{"compound": "Ru", "space_group": "Fm-3m", "expt.": "Ru (P63/mmc): volume = 13.57 Å³/atom (diffraction)", "method": "LDA", "atomic volume [Å^3/atom]": 13}
{"compound": "Au5Sn", "space_group": "R32", "system": "+2% uniaxial strain along [11-20], other dimensions held", "method": "RPBE", "density of electronic states g(E) within roughly 0.2 eV on either side of the Fermi level [states/eV per atom]": 0.289}
{"compound": "TiSi2N4", "space_group": "R3m", "method": "PBEsol", "mass density [g/cm3]": 4.123, "mean NN distance [Å]": 1.863, "a [Å]": 5.642, "c-axis lattice parameter [Å]": 14.03, "mean first-shell distance ⟨R⟩ for the Ti site [Å]": 1.966}
{"compound": "LiNi", "space_group": "Pm-3m, No. 221", "method": "PBEsol", "mass density [g/cm3]": 5.019, "a [Å]": 2.790}
{"compound": "RuCoIrSi6", "space_group": "P3m1, No. 156", "method": "r2SCAN", "density of electronic states g(E) within roughly 0.2 eV on either side of the Fermi level [states/eV per atom]": 0.333}
{"compound": "Co3Fe", "space_group": "Pm-3m", "method": "PBE", "lowest zone-centre optic mode frequency (negative when imaginary) [cm⁻¹]": 190.1}
{"compound": "Pb2GaSbO6", "space_group": "P4/mmm, No. 123", "system": "under uniaxial strain of +0.75% in the [110] direction", "method": "HSE06@PBE", "computed E_g (direct) [eV]": 1.867}
{"compound": "MnCo", "space_group": "P-6m2", "method": "PBEsol", "remark": "without LO-TO splitting", "highest optical phonon frequency at Γ [cm⁻¹]": 323}
{"compound": "RhCo", "space_group": "R-3m, No. 166", "system": "P = 3 GPa", "method": "MACE-MPA-0 (machine-learned potential)", "atomic volume [Å^3/atom]": 13}
{"compound": "ordered W0.25Mo0.75S0.75Se1.25", "space_group": "P3m1, No. 156", "method": "GFN1-xTB (tight binding)", "remark": "doubtful: it relaxed to a cell whose proportions differ from the given one's by over 8%", "electron effective mass m* [mₑ]": 0.97}
{"compound": "Sn3S4Se2", "space_group": "P-3m1, No. 164", "system": "P-3m1-type order, 33% pairs of dissimilar atoms", "method": "PBE+D3(BJ)", "atomic volume [Å^3/atom]": 23}
{"compound": "fluorite-type MgF2", "expt.": "MgF2 (P42/mnm): volume = 10.73 Å³/atom (diffraction)", "method": "revPBE+D3(BJ)", "atomic volume [Å^3/atom]": 11}